crystal & symmetry & case & measured & theory & remark & result \\
\hline
γ-nitrogen (N) & - & - & N2 (Pa-3): optical gap 8.5 eV (film, 6 K, VUV absorption) & HSE06 with spin-orbit coupling & - & HSE06 spin splitting at the conduction band minimum 0.000 meV; bandgap calculated using HSE06 with SOC 9.18 eV; VBM spin splitting (HSE06) 0.000 meV; linear spin-splitting coefficient at the valence band maximum (HSE06) 0.00 eV Å; HSE06 k-linear spin-splitting coefficient at the CBM 0.00 eV Å; E$_g$^dir − E$_g$ (HSE06+SOC) 0.21 eV \\
NaAgGa$_2$O$_4$ & I-4 & - & - & ensemble Monte Carlo (on r²SCAN's valleys corrected by HSE06) & still rising where the simulation ends & peak drift velocity v$_p$ of electrons 2.40 10⁷ cm/s \\
BaNb2O6 & Pmma & - & - & r²SCAN & - & highest Γ-point phonon frequency without LO–TO splitting 841 cm⁻¹ \\
CuAs & P6$_3$/mmc & - & - & r²SCAN & - & magnetic moment per atom 0.00 Bohr magnetons per atom \\
PbLu$_2$Se$_4$ & Pnma & - & - & HSE & - & magnetic moment per atom 0.00 Bohr magnetons per atom \\
MnZr$_2$O$_6$ & C2/m & - & - & r²SCAN+U & - & Λ$_{50}$ (r2SCAN+U phonon BTE, 300 K) 45.8 nm; r2SCAN+U BTE 4ph share of heat-carrying phonon scattering at room temperature 2.7 % \\
Ca5Ge2N6 & C2/c & - & - & r²SCAN & - & V/N 15.0 Å3/atom \\
Cu$_2$InAlS$_4$ & I-4 & - & - & r²SCAN+rVV10 & - & ΔH$_f$ -0.80 eV atom⁻¹ \\
beta-ZnP$_2$ & P2$_1$/c & - & - & r²SCAN & - & magnetic moment per atom 0.00 Bohr magnetons per atom \\
BiTa$_7$O$_{19}$ & P-6c2 & - & - & derived from HSE06, and from the Bethe-Salpeter equation (on r²SCAN's bands, from G0W0's gap), with any spin-orbit correction & - & first bright exciton energy with spin-orbit correction 4.05 eV \\
InSn2I5 & I4/mcm & (103) surface & - & r²SCAN+rVV10 & - & surface energy 0.19 J m-2 \\
Sc2Fe3Co & R-3m & - & - & r²SCAN & - & crystal density 6.05 g/cm³; E$_{compound}$ − E$_{competing}$ phases -19 meV/atom; energy of cohesion 4.71 eV atom⁻¹; density of states at the Fermi level 0.32 per eV per atom \\
B1 ScSe & - & - & - & r²SCAN, with independent particles & - & film k at 365 nm 0.47; film refractive index at 365 nm 2.24 \\
HfW$_2$O$_8$ & C2/m & temperature: 300, mass of: W, mass: 96.0 & - & Boltzmann equation in r²SCAN+rVV10, with W's mass set to 96 & - & average lattice thermal conductivity at room temperature (BTE, r2SCAN) with the atomic mass of one element changed 3.66 W m-1 K-1; phonon thermal conductivity κ$_{ph}$ in the highest-κ direction at room temperature, from the Boltzmann equation with r2SCAN and a modified mass for one element 4.65 W m-1 K-1; r2SCAN BTE phonon thermal conductivity κ$_{ph}$ in the direction of poorest heat conduction at room temperature, with one element assigned a different mass 2.01 W m-1 K-1; lattice thermal conductivity anisotropy κ$_{max}$/κ$_{min}$ at room temperature with one element's mass changed (BTE, r2SCAN) 2.31; direction-averaged κ$_L$ at room temperature without isotope scattering (r2SCAN phonon BTE, modified atomic mass for one element) 3.66 W m-1 K-1; mean phonon Γ/ω at room temperature (r2SCAN BTE, atomic mass of one species altered) 3.46 % \\
Tl6WO12 & R-3 & - & - & HSE & - & magnetic moment per atom 0.00 Bohr magnetons per atom \\
chalcopyrite ZnSnAs2 & I-42d & - & - & r²SCAN+rVV10 & - & r2SCAN Boltzmann-transport lattice thermal conductivity κ$_l$ along the best-conducting direction at room temperature 18.68 W m-1 K-1 \\